Calculated properties

Calculations on rhombohedral Ti2Ni3Cu3 (R32, rhombohedral) with HSE06 (remark: doubtful: it includes the strain energy of another functional's geometry) yield a formation enthalpy of -0.22 eV/atom.
Calculations on YAuIn (P-62m) with PBEsol yield a formation enthalpy of -0.82 eV/atom.
Calculations on orthorhombic GaBiO4 (Cmmm, orthorhombic) with SCAN (remark: doubtful: it includes the strain energy of another functional's geometry) yield a formation enthalpy of -1.31 eV/atom.
With LDA, we obtain for a 2D slab of monoclinic Sn3Pt2S10 (C2/m, monoclinic) (1L nanosheet) (remark: doubtful: it includes the strain energy of another functional's geometry) a formation enthalpy of -0.50 eV/atom.
Calculations on FeIrB (Fdd2) with PBEsol yield a formation enthalpy of -0.15 eV/atom.
With PET-OMat-S (machine-learned potential), we obtain for monoclinic ordered Bi3Te3.5S0.5 (Cm, monoclinic) (remark: doubtful: it includes the strain energy of another functional's geometry) a formation enthalpy of -0.16 eV/atom.
Calculations on tetragonal Ca3Al2O6 (I4/mmm, tetragonal) with LDA (remark: doubtful: it includes the strain energy of another functional's geometry) yield a formation enthalpy of -3.41 eV/atom. When Ca3Al2O6 (Pa-3) is measured, the formation enthalpy is -3590 kJ/mol (298 K, thermochemical tables).
Calculations on VTa3NbC5 (R3m) with r²SCAN yield a formation enthalpy of -0.68 eV/atom.
Calculations on cubic Mg3CdTa4Cu16 (P-43m, cubic) with PBEsol yield a formation enthalpy of 0.10 eV/atom.
With rVV10, we obtain for a sheet of AgP2F12 (P-1) (1 layer) a formation enthalpy of -2.25 eV/atom.
Calculations on monoclinic Cr3Rh4 (C2/m, monoclinic) with GAM (remark: doubtful: it includes the strain energy of another functional's geometry) yield a formation enthalpy of 0.14 eV/atom.
Calculations on Sr4Ni4Sb3AsN2 (P1) with WC (remark: doubtful: it includes the strain energy of another functional's geometry) yield a formation enthalpy of -0.67 eV/atom.
Calculations on monoclinic Hg3STe2 (C2, monoclinic) with SCAN (remark: doubtful: it includes the strain energy of another functional's geometry) yield a formation enthalpy of -0.15 eV/atom.
Calculations on tetragonal BeZn4Te5 (I-4, tetragonal) with rSCAN (remark: doubtful: it includes the strain energy of another functional's geometry) yield a formation enthalpy of -0.54 eV/atom.
Calculations on rhombohedral NaLuO2 (R-3m, rhombohedral) with r2SCAN+rVV10 yield a formation enthalpy of -3.12 eV/atom.
With r²SCAN, we obtain for tetragonal Hf4CN (I4_1md, tetragonal) a formation enthalpy of -1.06 eV/atom.